Calculated properties

| formula | space group | theory | cell volume per atom [A^3/atom] | observed |
|---|---|---|---|---|
| YBiCoO6 | P-1, no. 2 | r2SCAN+U+rVV10 | 13.3 | - |
| Ge$_{2}$S$_{3}$F$_{2}$ | Pnma | r2SCAN+rVV10 | 20.8 | - |
| Fe$_{12}$V$_{5}$O$_{30}$P | C2 | r2SCAN+U | 12.1 | - |
| TiPd$_{2}$TlO$_{5}$ | Cmmm | DFT-r2SCAN | 12.8 | - |
| Co$_{2}$Nb | I4/mmm | r2SCAN+rVV10 | 13.3 | Co2Nb (Fd-3m): volume = 12.95 Å³/atom (diffraction) |
| Ag$_{4}$CaO$_{3}$ | P-1 | DFT-r2SCAN | 16.6 | - |
| ZnTa2O5 | P-1 | DFT-r2SCAN | 12.2 | - |
| Mn$_{4}$Y$_{2}$C$_{5}$ | C2/m | DFT-r2SCAN | 11.7 | - |
| Ga$_{2}$MoSi | C2/c | DFT-r2SCAN | 17.5 | - |
| NiLu$_{2}$O$_{4}$ | P2$_{1}$ | r2SCAN+U | 11.7 | - |
| Cu$_{4}$V$_{3}$ | I4/mmm | DFT-r2SCAN | 12.5 | - |
| RuWO6 | P2 | r2SCAN+rVV10 | 12.0 | - |
| ScWAs3 | P-1 | r2SCAN+rVV10 | 18.5 | - |
| Cu$_{2}$CoGeAs$_{3}$ | Imm2 | r2SCAN+rVV10 | 18.1 | - |
| Tc$_{2}$Fe$_{2}$Mg$_{2}$O$_{9}$ | P-3c1 | DFT-r2SCAN | 10.4 | - |
| AgMnFeO4 | P2/c | r2SCANh | 13.0 | - |